Simulation summary

Task: estimate the GGA-PBE result for In2TeP (Imma).
Answer: energy of formation 0.0 eV per atom

Q: What does SevenNet-l3i5 (machine-learned potential) give for Sn3N4 (tin(IV) nitride) (P31c) (remark: without LO-TO splitting)?
A: The top optical phonon is 699 cm⁻¹.

Q: What does LDA give for 1T-hafnium disulphide (remark: without LO-TO splitting)?
A: The top optical phonon is 334 cm⁻¹.
When it is measured, the highest zone-centre phonon is 336 cm⁻¹ (single crystal, Raman scattering).

Task: estimate the r²SCAN result for NaCu2Br3 (Cmcm).
Answer: calculated band gap 1.9 eV

Task: estimate the r²SCAN result for Ge7Si (P3m1) (remark: doubtful: it includes the strain energy of another functional's geometry).
Answer: energy of formation 0.0 eV per atom

Q: What does revTPSS give for ScAl2BN4 (P3m1)?
A: The hole mass (harmonic mean over directions) is 1.015 m_e.

Q: What does GGA-PBEsol give for TiNbRu2 (P4/mmm) (+1% biaxial strain in the (001) plane)?
A: The strain normal to the (001) plane is -1.200 %.

Q: What does GGA-PBEsol give for HfZrO4 (hafnium zirconate) (Pmmn) (+1% equibiaxial strain in (001)) (remark: doubtful)?
A: The hole mass (harmonic mean over directions) is 1.483 m_e.